Computed values

ZrTi₅C₆ (P4/mmm) was studied in HSE06 hybrid DFT, where its density of electronic states g(E) within roughly 0.4 eV on either side of the Fermi level equals 0.104 states/eV per atom.
SrCa2LaRh (P4/mmm) (on the lattice of SrCa2LaNi) was studied in HSE06 hybrid DFT, where its calculated electronic band gap equals 0.00 eV.
Within HSE12s, Cs₂AgF₅ (P4/mmm) is found to have a mean atomic volume of 23.0 Å3/atom.
CsRbNa₂S₂ (P4mm) was studied in SG4, where its elastic constant C13 equals 17.14 GPa, its elastic constant C33 equals 32.52 GPa, its elastic constant C44 equals 9.93 GPa, its Poisson's ratio (Hill) equals 0.280, its speed of sound (longitudinal, polycrystalline) equals 3.436 km s⁻¹ and its S-wave velocity of the polycrystalline material equals 1.901 km s⁻¹.
Within SOGGA, MgScTiCSn (Pmmm) (+2.25% uniaxial strain along [010], other dimensions held) is found to have a density of electronic states g(E) within roughly 0.2 eV on either side of the Fermi level of 0.593 states/eV per atom, an energy relative to the unstrained structure of 4.906 meV per atom and a longitudinal stress in uniaxial tension (+) or compression (−) of 4.209 GPa.
WVSiGe (Pmm2) was studied in PET-OMAD-S (machine-learned potential), where its mean atomic volume equals 14.3 Å3/atom.
ScSb₃S₆ (R3̄) was studied in SevenNet-l3i5 (machine-learned potential), where its incompressibility equals 26 GPa.
When ZnGa2GeN4 (alloy, P63mc) is measured, the band gap is 3.02 eV. Within DFT (PBEsol), ZnGa₂GeN₄ (I4̄2m) is found to have a calculated electronic band gap of 1.66 eV.